| crystal | space group | method | remark | calculated band gap [eV] | measured |
|---|---|---|---|---|---|
| orthorhombic Pb2Sb2O7 | Ima2 | HSE06 | - | 3.2 | - |
| Y3H5Se | P4/nmm | r²SCAN+rVV10 | - | 0.0 | - |
| NaMgH3 | Fd-3m | r2SCAN | - | 2.0 | - |
| CuScS2 | P3m1 | HSE06 | - | 1.9 | band gap 2.05 eV (powder, diffuse reflection spectroscopy) |
| Pr3ZnPO4 | R-3m | HSE06 | 4f levels left out | 2.1 | - |
| Ti2IrGa8 | P4/mmm | r2SCAN | - | 0.0 | - |
| spinel CdIn2O4 | - | HSE06 | - | 2.5 | - |
| Ba2ZrSnO6 | Fm-3m | HSE06 | - | 5.8 | BaZr0.5Sn0.5O3 (alloy, Pm-3m): band gap 4.2 eV (UV-vis diffuse reflectance at room temperature) |
| Rh2IrPd | R-3m | r2SCAN | - | 0.0 | - |
| Cs3YAsO3(AsO4) | P3m1 | HSE06 | - | 5.1 | - |
| 2H-SiC | P63mc | r²SCAN+rVV10 | - | 2.6 | band gap 3.3 eV (2H) |
| BaPr4Ni5 | Cmcm | r2SCAN | 4f levels left out | 0.0 | - |
| BaIn2Te4 | Cccm | HSE06 | - | 1.7 | - |
| PbFCl-type SrBrF | - | DD-r²SCANH with spin-orbit coupling | - | 8.0 | - |
| Na2MoO4 | Cmcm | G0W0 with spin-orbit coupling | - | 7.5 | Na2MoO4 (Fd-3m): optical gap 4.57 eV (absorption edge from [F(R)hv]^2 plot, UV-Vis diffuse reflectance) |
| Ac3Al3Si3O12N2 | C2 | HSE06 | - | 5.2 | - |